Computed values

We ran r2SCAN meta-GGA on Sr₂ZnAsN (space group P2₁/m, No. 11) and found that its volume per atom is 22.6 Å^3/atom.
We ran r2SCAN meta-GGA on LiMgH3 (space group R3c) and found that its ρ is 1.22 g cm⁻³, its energy relative to the most stable decomposition products is 9 meV atom⁻¹ and its cohesive energy E_c is 2.40 eV/atom.
We ran GGA-PBEsol on LiZr₃In₄ (space group P4/mmm, No. 123) and found that its bulk elastic modulus is 84 GPa.
When the (001) surface of ordered In₀.₁₂₅Al₀.₈₇₅N (space group Cm, No. 8) is calculated with r2SCAN meta-GGA, the surface energy σ is 2.10 J/m^2.
We ran r2SCAN meta-GGA on ordered Cs₀.₇₅Rb₀.₂₅O₂ (space group I4̄2m, No. 121) and found that its ρ is 3.48 g cm⁻³, its energy relative to the most stable decomposition products is 51 meV atom⁻¹ and its cohesive energy E_c is 3.03 eV/atom.
As measured, V2O5 (Pmmn) has a smallest direct gap of 2.3 eV (powder, diffuse reflectance). As measured, V2O5 (shcherbinaite, Pmmn) has a density of 3.36 g/cm³ (synthetic). When vanadium(V) oxide (V₂O₅) (space group Pnma, No. 62) is calculated with HSE06+D3, the calculated minimum direct energy gap is 3.87 eV, the ρ is 3.46 g cm⁻³ and the energy relative to the most stable decomposition products is 16 meV atom⁻¹.
We ran HSE06 with spin-orbit coupling where it matters, at 300 K on spinel zinc gallate and found that its conduction-band DOS effective mass from HSE06 is 0.28 m_0.
When ScHf₃N₄ (space group Cmmm, No. 65) (element: Sc) is calculated with r2SCAN, harmonic, the r2SCAN rms vibrational amplitude of Sc per Cartesian direction at 298 K is 0.056 angstrom.
When Ta₂Ni₃Ru₃ (space group Pmmm, No. 47) is calculated with r2SCAN meta-GGA, the E_form is -0.30 eV/atom.
When the (211) surface of YAg4Zn2 (space group I4/mmm) is calculated with r2SCAN meta-GGA, the surface energy σ is 1.08 J/m^2.
When Au₃Al (space group Pmmn, No. 59) is calculated with r2SCAN meta-GGA, the calculated bandgap energy is 0.00 eV.
When Al₂(CN₂)₃ (space group R3̄c, No. 167) is calculated with HSE06+D3, the calculated minimum direct energy gap is 4.25 eV, the ρ is 2.52 g cm⁻³ and the energy relative to the most stable decomposition products is 137 meV atom⁻¹.
We ran r2SCAN+rVV10 on the (015) surface of Mg₆GaGe₂ (space group Immm, No. 71) and found that its surface energy σ is 0.86 J/m^2.
We ran r2SCAN meta-GGA on NiRu₃ (space group P6₃/mmc, No. 194) and found that its E_form is 0.12 eV/atom.
We ran Boltzmann equation in r2SCAN+U on BaCu(SeO₃)₂ (space group C2/c, No. 15) (remark: without scattering by spins) and found that its lattice thermal conductivity anisotropy κ_max/κ_min at 300 K (r2SCAN+U) is 2.37, its r2SCAN+U phonon thermal conductivity at 300 K in the direction of poorest heat conduction is 0.84 W m-1 K-1 and its average lattice thermal conductivity at 300 K from the Boltzmann transport equation with r2SCAN+U is 1.55 W m-1 K-1.
When GdNiAl₂ (space group Cmcm, No. 63) is calculated with r2SCAN meta-GGA, the ρ is 6.22 g cm⁻³, the energy relative to the most stable decomposition products is -24 meV atom⁻¹, the cohesive energy E_c is 4.60 eV/atom and the N(E_F) is 0.45 per eV per atom.